Crystal & Space group & System & Theory & Theoretical band gap E$_g$ [eV] & measured \\
\hline
Al3PAs2 & Imm2 & at 3 GPa & B3LYP & 2.9 & - \\
rhombohedral BaO$_3$Ti & R3m & -3% uniaxial deformation along [0001] & TPSS & 2.1 & unstrained BaO3Ti (tetragonal, P4mm): band gap 3.3 eV \\
ordered Sr$_{0.5}$Ca$_{0.5}$Zr$_{0.5}$Ti$_{0.5}$O$_3$ & P$\bar{4}$2c & +2% [001] uniaxial strain, lateral dimensions fixed & HSE06 & 4.4 & - \\
CrNiO$_2$ & P3m1 & - & PBEsol & 0.0 & - \\
ordered Sc$_{0.25}$Ga$_{0.25}$Al$_{0.5}$N & P4/mmm & - & rSCAN & 1.2 & - \\
HfNTi & Pmn2$_1$ & ε$_{biax}$ = +2.4% in the (010) plane, all other strains zero & PBE & 0.0 & - \\
AlAs$_4$In$_6$Sb$_3$ & R3m & - & PBEsol & 0.0 & - \\
Pb2ZnSTe2 & P3m1 & - & PBEsol & 0.9 & - \\
BiO$_6$Ru$_2$Ti & R3 & - & r²SCAN & 0.0 & - \\
O$_5$SnW & I4mm & at a pressure of 8 GPa & HSE06@PBE & 4.0 & - \\
diamond cubic Si & Fd$\bar{3}$m & - & B3LYP & 2.0 & band gap 1.12 eV (cubic, 298 K) \\
Li3AsO4 & Pmn21 & +2.4% uniaxial strain along [001] & LDA & 4.0 & - \\
ordered Sn$_{0.5}$Ge$_{0.5}$Se$_{0.5}$Te$_{0.5}$ & Pmc2$_1$ & ε$_{biax}$ = +2% in the (100) plane, all other strains zero & HSE03 & 0.7 & - \\
Ga$_3$P$_2$Sb & I$\bar{4}$m2 & -4.5% biaxial strain parallel to (110) & PBE+SOC & 0.2 & Ga3P2Sb (alloy, F-43m): band gap 1.7 eV (film, spectroscopic ellipsometry) \\
cubic double perovskite AgBr$_6$Rb$_2$Sb & - & at the lattice parameters of K$_2$AgSbBr$_6$ & PBEsol & 0.6 & - \\
H$_6$HgSr$_2$ & I4/mmm & at the lattice parameters of Ba$_2$HgH$_6$ & r²SCAN & 0.4 & - \\
In2GaP3 & Cm & - & PBE & 0.7 & - \\
AlO$_3$Y & R$\bar{3}$c & [0001]–[1$\bar{1}$00] shear strain: +2.25% & PBE & 4.9 & - \\
Co$_3$Ge$_4$Pd & Pm & - & PBE & 0.0 & - \\
ordered In$_{1.5}$Al$_{0.5}$BN$_3$ & Cm & at a pressure of 10 GPa & LDA & 0.8 & - \\
Pt3TeSe5 & P31m & +1.5% uniaxial strain along [11-20] & rev-vdW-DF2 & 0.0 & - \\
O$_8$Si$_3$Zr & P$\bar{4}$m2 & - & HSE06@PBE & 6.4 & - \\
CsNaS & P4/nmm & - & r²SCAN & 3.1 & - \\
InGaAl2N4 & Pm & - & WC & 1.7 & - \\